First-principles data

Within HSE06 hybrid DFT, ordered PbS0.5Se0.5 in #129 (shear strain of +1.5% between the [100] and [001] directions) is found to have a calculated direct gap Eg,dir of 0.807 eV. In experiments on unstrained PbS0.5Se0.5 (alloy, Fm-3m), the band gap is 0.33 eV (300 K). WMoO6 in P4/nmm (+1% biaxial strain in the (110) plane, other dimensions held) was studied in HSE06@PBE, where its calculated direct gap Eg,dir equals 1.408 eV. Within PBE0, TiSiO4 in P-3m1 is found to have a calculated direct gap Eg,dir of 5.504 eV. Within vdW-DF, PbSnTe2 in P4/mmm (+1.5% uniaxial strain along [100]) is found to have a calculated direct gap Eg,dir of 0.459 eV. Within DFT (PBE), Pb3ZrTi2O9 (lead zirconium titanium oxide) in #6 (biaxially strained by +1.6% in the (010) plane, cell otherwise fixed) is found to have a calculated direct gap Eg,dir of 2.345 eV. ordered Sn0.125Ge0.875O in #8 was studied in rVV10, where its calculated direct gap Eg,dir equals 1.511 eV. Within B3LYP, ordered Mg0.25Zn0.75O in #12 is found to have a calculated direct gap Eg,dir of 4.193 eV. When Mg0.25Zn0.75O (alloy, P63mc) is measured, the band gap is 3.83 eV (film, optical absorption). CdHgZnS3 (cadmium mercury zinc sulfide) in #156 (+1% equibiaxial strain in (0001)) was studied in DFT (PBE), where its calculated direct gap Eg,dir equals 0.458 eV. KAlTi2O6 (potassium aluminum titanium oxide) in #25 was studied in DFT (PBEsol), where its calculated direct gap Eg,dir equals 3.413 eV. GeSi2S6 in C222 was studied in DFT (PBE), where its calculated direct gap Eg,dir equals 1.256 eV. Within B3LYP, Mg2Cd2ZnHgTe6 in #5 is found to have a calculated direct gap Eg,dir of 1.966 eV. Within DFT (PBEsol), monoclinic Rb2MoO4 (+2.25% [100] uniaxial strain, lateral dimensions fixed) is found to have a calculated direct gap Eg,dir of 4.522 eV.